At the PBE+U level, monoclinic Li₂CoF₅ (space group C2/c) shows a magnetic moment of 0.00 μ_B/atom. At the r2SCAN+D3(BJ)-ATM level, cubic Cs₃Sb (space group Fm3̄m) (at 2 GPa) shows an atomic volume of 42.4 Å³/atom. At the MACE-MPA-0 (machine-learned potential) level, rhombohedral Mg₂AsF (space group R3̄m) (at 10 GPa) shows an atomic volume of 14.6 Å³/atom. According to PBE+D3(BJ), trigonal Hf₂SSe₂Te (space group P3m1) (at 0.5 GPa) has an atomic volume of 24.2 Å³/atom. At the TPSS level, Ba4BiSb (space group I4mm) (-2% biaxial strain in the (001) plane) (remark: doubtful) shows an average DOS within approximately ±0.2 eV of the Fermi level of 0.662 states/eV per atom. According to PBEsol, hexagonal Sc₂O₂S (space group P6₃/mmc) has an εs of 17.0. According to PBE0@PBE, hexagonal LuZn₃PAs₂ (space group P6̄m2) (+0.5% uniaxial strain along [0001]) has a calculated minimum direct band gap of 2.381 eV. At the r2SCAN+D3(BJ) level, monoclinic NbSnS₂Se₂ (space group Cm) (+5.4% shear strain between [010] and [100]) shows an average distance from each atom to its closest neighbor of 2.484 angstrom, a min. Se–1NN distance of 2.528 angstrom and a maximum first-shell Se–neighbour separation r_max of 2.794 angstrom. Experiment gives SrTiO3 (cubic perovskite, Pm-3m) a highest zone-centre phonon of 546 cm⁻¹ (earlier experimental reports). At the PBE level, rhombohedral SrTiO₃ (space group R3m) (remark: without LO-TO splitting) shows a top zone-centre optical mode of 542 cm⁻¹. At the PBEsol level, TiAl3O6 (space group R3) shows a ρ of 4.120 g/cm³, an average distance from each atom to its closest neighbor of 1.880 angstrom, a lattice parameter a of 4.872 angstrom, a unit-cell parameter c of 13.22 angstrom and an average nearest-neighbor distance at the 6-coordinate Ti site of 2.040 angstrom. According to LDA, rhombohedral InAl₃Sb₄ (space group R3m) (on the lattice of InGa3Sb4) (remark: without LO-TO splitting) has a top zone-centre optical mode of 332 cm⁻¹. In the lab, K2PdCl4 (P4/mmm) shows a volume of 28.77 Å³/atom (diffraction). According to r2SCAN+rVV10, tetragonal K₂PdCl₄ (space group P4/mmm) has an atomic volume of 28.1 Å³/atom. At the PBEsol level, PbGe3Se4 (space group Cm) (+1% biaxial strain in the (010) plane) (remark: doubtful: the gap is so narrow that the bands may be crossed or inverted) shows a calculated bandgap of 0.05 eV. According to PBE+U, RbCr8O16 (space group P-1) has a formation energy of -2.10 eV per atom. According to PBE+U, warwickite Fe₂BO₄ (space group Pnma) has a lattice parameter a of 9.537 angstrom, a unit-cell edge length b of 3.186 angstrom and a unit-cell parameter c of 9.457 angstrom. According to HSE06@PBE, orthorhombic Si₂GeO₆ (space group C222) (+0.8% biaxial strain in the (001) plane) has a calculated bandgap of 6.55 eV.